We ran rSCAN on ordered Sn0.5Si0.5O2 (P6_3) and found that its calculated smallest direct gap is 3.547 eV.
When rock-salt HfN (Fm-3m) is calculated with PET-OMat-S (machine-learned potential), the shear modulus (Hill average) is 134.8 GPa, the Young's modulus (Hill average) is 343.7 GPa, the elastic constant C11 is 521.7 GPa, the elastic constant C12 is 121.2 GPa, the elastic constant C44 is 103.2 GPa and the Poisson's ratio (Hill average) is 0.275. Measurements on HfN (Fm-3m) find a shear modulus of 141 GPa (isotropic average), a Young's modulus of 420 GPa (ceramic, 298 K, 5% porosity), a C11 of 679 GPa (295 K, neutron scattering), a C12 of 119 GPa (295 K, neutron scattering), a C44 of 150 GPa (rock salt) and a Poisson's ratio of 0.25 (cubic).
We ran PBE+D3(BJ) on an ultrathin sheet of InBi2Sb3Te9 and found that its calculated smallest direct gap is 0.844 eV.
When BaNa2S2 (P-3m1) is calculated with GGA-PBEsol, the bulk modulus is 37 GPa.
We ran r²SCAN on W3Sb7 (Im-3m) and found that its density is 10.44 g/cm³, its mean distance to the nearest neighbour is 2.816 Å, its lattice constant a is 9.629 Å and its mean distance from the W site to its 9 nearest neighbours is 2.849 Å.
We ran rSCAN on KInBr2 (P-3m1) and found that its electron effective mass is 0.40 electron masses.
We ran PET-MAD-S 1.6 (machine-learned potential) on InPb2 (I4/mmm) (remark: without LO-TO splitting) and found that its highest zone-center phonon is 72 cm⁻¹.
When SnAu2Tl2S4 (Ibam) is calculated with GGA-PBEsol, the formation energy is -0.24 eV per atom.